Task: estimate the GGA-PBEsol result for the Fe-Pd-Cu compound FePd₂Cu [I4/mmm, #139] (spins 90° spiral).
Answer: average nearest-neighbor distance ⟨dNN⟩ 2.613 Å

Task: estimate the SevenNet-l3i5 (machine-learned potential) result for CuZn [Pmmn].
Answer: Hill-averaged shear modulus GH 20.23 GPa, E_VRH 57.24 GPa, ν_VRH 0.415, longitudinal wave velocity of the polycrystalline aggregate 4.123 km s⁻¹, S-wave velocity of the polycrystalline material 1.572 km s⁻¹ and Debye temperature ΘD from the average sound velocity 225.3 K
In the lab, CuZn (Pm-3m) shows a shear modulus of 36.9 GPa (298 K, Hill average of single-crystal elastic constants, ultrasonic) and a Poisson's ratio of 0.356 (298 K, adiabatic, Hill average of single-crystal elastic constants, ultrasonic). In the lab, CuZn (bcc) shows a Young's modulus of 98.067 GPa (polycrystal). In the lab, CuZn (Pm-3m) shows a Debye temperature of 291 K (calorimetric, specific heat below 4.2 K).

Task: estimate the GGA-PBEsol result for the Ti-W-Co compound Ti₅WCo₄ [P4/mmm, #123] (at 4 GPa).
Answer: bulk elastic modulus 212 GPa

Q: What does r²SCAN+rVV10 give for SnMo3Se2Te6 [P3m1]?
A: The ρ is 7.131 g/cm^3, the average nearest-neighbor distance ⟨dNN⟩ is 2.733 Å, the lattice constant a is 3.547 Å, the c-axis lattice parameter is 28.42 Å and the average of the 6 shortest interatomic distances from the Sn site is 2.949 Å.

Q: What does GGA-PBEsol give for the Fe-Ni-Pb compound Fe₂Ni₉Pb [P4/mmm, #123]?
A: The volume is 11.5 A^3/atom.

Q: What does MS-PBEl give for Zr3MoCN3 [P4/mmm]?
A: The heat of formation is -1.12 eV per atom.

Q: What does r²SCAN give for the barium nickel oxide Ba₃Ni₂O₅ [Cmmm, #65]?
A: The volume is 16.0 A^3/atom.

Task: estimate the BEEF-vdW result for the copper mercury tin telluride Cu₂HgSnTe₄ [Aem2, #39].
Answer: volume 32.2 A^3/atom

Task: estimate the r²SCAN result for the Ta-Rh-Al compound TaRh₂Al₅ [I4/mmm, #139] (at 6 GPa).
Answer: elastic constant C33 287.7 GPa, elastic constant C44 125.5 GPa, ν_VRH 0.248, longitudinal wave velocity of the polycrystalline aggregate 6.689 km s⁻¹, S-wave velocity of the polycrystalline material 3.872 km s⁻¹ and Debye temperature ΘD from the average sound velocity 528.8 K

Task: estimate the HSE result for RuSn2 [I4/mcm].
Answer: calculated E_gap 0.00 eV

Task: estimate the GGA-PBEsol result for NbMoW₂Ru₄Co₈ [I4mm, #107] (at 5 GPa).
Answer: volume 12.0 A^3/atom

Q: What does HSE give for Ti5Al2C3 [R-3m]?
A: The volume is 13.0 A^3/atom.

Q: What does WC give for the ruthenium cobalt nickel silicide RuCo₂Ni₂Si₁₀ [R3m, #160] (at 12 GPa)?
A: The DOS within ~0.4 eV of EF is 0.251 states/eV per atom.

Q: What does PET-OMAD-S (machine-learned potential) give for the Nb-Al compound Nb₈Al [I4/mmm, #139] (remark: without LO-TO splitting)?
A: The highest optical phonon frequency at Γ is 296 1/cm.

Q: What does rVV10 give for C8H10N2O3 [Cc] (at 2 GPa)?
A: The lowest optical phonon frequency at Γ (imaginary shown as negative) is 62.06 1/cm.

Q: What does HSE give for CoSn4 [P4/nbm] (+1% biaxial strain in the (001) plane, other dimensions held) (remark: doubtful)?
A: The DOS within ~0.2 eV of EF is 0.265 states/eV per atom and the energy difference ΔE with respect to the unstrained lattice is 3.009 meV atom⁻¹.

Task: estimate the DFT-LDA result for a 2D slab of tin telluride SnTe.
Answer: electron effective mass m* 0.07 m_e

Task: estimate the HSE result for CsCl-type SrSe [Pm-3m, #221].
Answer: volume 27.5 A^3/atom
Experimentally, SrSe (Fm-3m) has a volume of 30.23 Å³/atom (diffraction).

Task: estimate the PET-MAD-S 1.6 (machine-learned potential) result for Be₂Zn₃SSe₄ [I-4m2, #119].
Answer: volume 19.8 A^3/atom

Task: estimate the GGA-PBEsol result for the Mn-Pt-Pd-Ni compound Mn₂PtPdNi₂ [P4/mmm, #123] (remark: doubtful).
Answer: magnetocrystalline anisotropy energy E_MCA (positive favors an easy axis) 0.145 meV atom⁻¹ and MCA energy density (+ easy axis, − easy plane) 1.797 MJ/m³

Q: What does r²SCAN give for In₆GaP₂Sb₅ [R3m, #160] (at 6 GPa)?
A: The lattice constant a is 4.314 Å, the c-axis lattice parameter is 74.68 Å, the ρ is 5.915 g/cm^3, the average nearest-neighbor distance ⟨dNN⟩ is 2.609 Å, the shortest Sb–X distance (X in the first shell) is 2.700 Å and the largest Sb–ligand distance in the first coordination shell is 2.748 Å.

Q: What does r²SCAN+D3(BJ) give for C₁₄H₁₂O₈S₄ [P-1, #2] (at 1.5 GPa)?
A: The directionally averaged hole effective mass (harmonic mean) is 1.791 m_e.

Q: What does HSE give for NaO₂Cl [C2/c, #15]?
A: The calculated E_gap is 4.35 eV.

Q: What does HSE give for GaAl₂BP₄ [Imm2, #44]?
A: The calculated E_gap is 0.00 eV.